Calculated properties

cubic Ag₂O (Pn-3m, no. 224) | SevenNet-0 (machine-learned potential) | volume per atom: 18.9 Å^3/atom; vs experiment: volume 17.98 Å³/atom (diffraction)
thortveitite-type Mg₂As₂O₇(110) slab, 10.2 Å thick | DFT (PBEsol) | mean distance to the closest neighbouring atom: 1.761 Å | slab thickness d between the centres of the outermost atoms: 9.514 Å | shortest interatomic distance: 1.688 Å
W₂Mo₂S₇Se (Cm, no. 8), point defect Cl_S (site 4 of 7), 1 out of 14 | PET-OMat-S+D3(BJ) (machine-learned potential) | substitutional energy: 0.64 eV
PdNi, thin (100)-oriented layer, slab thickness ca. 13 Å, Miller indices {111} in the underlying cubic lattice, Cu substitution at the outermost Pd positions | DFT (PBEsol) | E_vac − E_F: 4.95 eV
galena (PbS) (Fm-3m, no. 225), point defect V_Pb⁰, 32-atom simulation cell | DFT (PBEsol) | average outward movement of the atoms coordinating the defect site: 0.054 Å | maximum change in position of a host atom: 0.075 Å
YNbO₄ (P2/c, no. 13), point defect N_O (4-fold site), 1 out of 16 | DFT (PBE) | total spin magnetic moment of the cell: 1 Bohr magnetons | largest atomic spin magnetic moment: 0.415 Bohr magnetons
Cu3SSe2 (Cmcm), Cl substituting for Se, 1 in 12 | r2SCAN meta-GGA | density of states within about 0.4 eV of the Fermi energy: 0.437 states/eV per atom
thiogallate-type CdAl₂S₄, point defect V_Al⁰ (site 2 of 2), pure-element reservoirs, 35-atom supercell | MACE-MPA-0 (machine-learned potential) | defect formation energy: 6.21 eV
MgGdGa (P-62m, no. 189), point defect Si_Ga (next to 6 Gd and 3 Mg), 16.7% Si doping | optB86b-vdW+U (remark: doubtful) | density of states within about 0.4 eV of the Fermi energy: 0.413 states/eV per atom | degree of spin polarisation around E_F: 28.14 %
GaSe, point defect V_Se⁰ in a sheet, 36-atom simulation cell, Se-rich chemical potentials | PET-OMat-S (machine-learned potential) | defect formation energy: 2.64 eV
In₃GaSb₂N₂ (Pm, no. 6) | DFT (PBEsol) | mean interatomic distance between nitrogen and its 4 nearest neighbouring atoms: 2.159 Å | mean interatomic distance between antimony and its 4 nearest neighbouring atoms: 2.774 Å
La₂Pt₂BiSb (P-4m2, no. 115) | DFT (PBEsol) | highest Gamma-point phonon wavenumber of the calculated cell: 164.7 cm⁻¹ | E_mix (ref. LaPtBi and LaPtSb, both F-43m): 0.552 meV atom⁻¹
In₂Ga₃AlN₆ (P3m1, no. 156) | HSE06@PBE | calculated largest gap near E_F: 1.533 eV | calculated HOMO-LUMO gap: 1.533 eV
IrCuAl₂, thin (110)-oriented layer, thickness ≈ 8 Å, Co substituted for the outermost Al | DFT (PBE) | density of states within about 0.2 eV of the Fermi energy: 0.965 states/eV per atom | degree of spin polarisation around E_F: -36.81 % | largest atomic spin magnetic moment: 1.718 Bohr magnetons
LiZn3 (P63/mmc), (0001) surface, 4.3 Å film | DFT (PBEsol) | surface energy: 0.89 J m⁻²
SrMg₂Sb₂ (P-3m1, no. 164) | r2SCAN0 | calculated largest gap near E_F: 2.470 eV | calculated HOMO-LUMO gap: 2.470 eV
VNbS₄ (Pm, no. 6) | PBE+D3(BJ) | a: 5.588 Å | b-axis lattice constant: 3.232 Å | unit cell dimension c: 6.098 Å | D_calc: 4.310 g/cm3 | mean distance to the closest neighbouring atom: 2.382 Å | conventional unit cell angle β: 107.8 °
RbZnCl₃ (P6₃/mmc, no. 194) | DFT (PBEsol) | formation energy from the elements: -1.52 eV atom⁻¹
HfZrTiSe₆ (R3, no. 146), free-standing 2D crystal, 1-layer-thick film | rev-vdW-DF2 | E_vac − E_VBM: 5.49 eV
CoPd2Ni5Si8 (Pm) | MACE-MPA-0 (machine-learned potential) | volume per atom: 12.7 Å^3/atom
Sn₄GeCSi₁₀ (Pm, no. 6) | PET-OMAD-S (machine-learned potential) | formation energy from the elements: 0.20 eV atom⁻¹
WMo₂S₆ (Cm, no. 8), free-standing 2D crystal, 2 ML | DFT-LDA (remark: doubtful) | electron affinity χ: 4.42 eV
Mg₂ZnO₃(10-10) slab (P-3m1, no. 164), 5.1 Å thick | SevenNet-0 (machine-learned potential) | surface energy: 1.42 J m⁻²
Ti (Fm-3m), (001) surface, 10.3 Å film | r2SCAN meta-GGA | E_vac − E_F: 3.99 eV; vs experiment: Ti (phase not stated): work function 4.16 eV (thermal work function, thermionic)
YScN₂(110) slab (P4/mmm, no. 123), 9.4 Å thick | HSE06 hybrid DFT | calculated band gap E_g: 1.06 eV
eta-AuSn₄ (Ccce, no. 68) | DFT (PBE) | density of states within about 0.2 eV of the Fermi energy: 0.456 states/eV per atom
Sb₆SSe₄Te₄ (Cm, no. 8), free-standing 2D crystal, 2 ML | r2SCAN+D3(BJ) | calculated band gap E_g: 0.56 eV
PdCu₃As₂ (P-4m2, no. 115) | MACE-MPA-0 (machine-learned potential) | volume per atom: 15.0 Å^3/atom
TiO2-II (Pbcn), (010) surface, 5.6 Å film | DFT (PBE) | electron affinity χ: 4.62 eV; vs experiment: TiO2 (rutile, P42/mnm): electron affinity 4 eV (single crystal, derived from Au barrier height, assuming effective mass 9 m0, Au Schottky barrier)
ZrO₂(100) slab (P4₂/nmc, no. 137), 9.0 Å thick | RPBE | electron affinity χ: 2.19 eV; vs experiment: ZrO2 (phase not stated): electron affinity 2.07 eV
Mg2InSn (Cmmm), Pb substituting for Mg, 12.5% Pb | DFT (PBE) (remark: doubtful: the k-mesh, or the interpolation on it, may be too coarse) | density of states within about 0.4 eV of the Fermi energy: 0.425 states/eV per atom
YScGaN₃ (P3m1, no. 156) | DFT (PBEsol) | calculated largest gap near E_F: 0.621 eV | calculated HOMO-LUMO gap: 0.621 eV